First-principles data

Calculations on Cs₂CaH₂F₂ (I4/mmm, No. 139) with r²SCAN + spin-orbit coupling yield a r2SCAN band gap with spin-orbit coupling of 3.95 eV. With r²SCAN + spin-orbit coupling, we obtain for (NH₄)₄Rh(NO₃)Cl₆ (R32, No. 155) a r2SCAN band gap with spin-orbit coupling of 2.04 eV. With r²SCAN + spin-orbit coupling, we obtain for PtC₈H₁₂S₄ (P-1, No. 2) a r2SCAN band gap with spin-orbit coupling of 0.47 eV. With r²SCAN + spin-orbit coupling, we obtain for ZnBe₂Se₃ (Cc, No. 9) a r2SCAN band gap with spin-orbit coupling of 3.00 eV. Calculations on BaSrLa₄O₈ (Pmc2₁, No. 26) with r²SCAN + spin-orbit coupling yield a r2SCAN band gap with spin-orbit coupling of 3.59 eV. Experiment gives C2H5O2N (P31) an optical gap of 4.86 eV (UV-vis transmission). Calculations on γ-glycine (C₂H₅O₂N) with r²SCAN + spin-orbit coupling yield a r2SCAN band gap with spin-orbit coupling of 5.53 eV. Calculations on C₉H₇ClN₂S₂ (P2₁, No. 4) with r²SCAN + spin-orbit coupling yield a r2SCAN band gap with spin-orbit coupling of 1.87 eV. Calculations on SrGaO(BO₃) (Pbam, No. 55) with r²SCAN + spin-orbit coupling yield a r2SCAN band gap with spin-orbit coupling of 4.44 eV. Calculations on LaZnInSe₃ (Cmcm, No. 63) with r²SCAN + spin-orbit coupling yield a r2SCAN band gap with spin-orbit coupling of 1.69 eV. Calculations on C14H28CdN2O12S2 (P-1) with r²SCAN + spin-orbit coupling yield a r2SCAN band gap with spin-orbit coupling of 4.44 eV. Calculations on CeH₂CP₂O₆ (C2/m, No. 12) with r²SCAN + spin-orbit coupling yield a r2SCAN band gap with spin-orbit coupling of 1.51 eV. Calculations on BaAl₂Se₂S₂ (Cccm, No. 66) with r²SCAN + spin-orbit coupling yield a r2SCAN band gap with spin-orbit coupling of 3.72 eV. Calculations on Au₂SnS₃ (Cmc2₁, No. 36) with r²SCAN + spin-orbit coupling yield a r2SCAN band gap with spin-orbit coupling of 1.34 eV. Calculations on RhSbS (Pmn21) with r²SCAN + spin-orbit coupling yield a r2SCAN band gap with spin-orbit coupling of 0.05 eV. With r²SCAN + spin-orbit coupling, we obtain for CCl₂F₂ (Fdd2, No. 43) a r2SCAN band gap with spin-orbit coupling of 6.00 eV. Measurements on Sr5Ta4O15 (P-3m1) find a band gap of 4.75 eV (powder). With r²SCAN + spin-orbit coupling, we obtain for Sr5Ta4O15 (P-3c1) a r2SCAN band gap with spin-orbit coupling of 3.84 eV.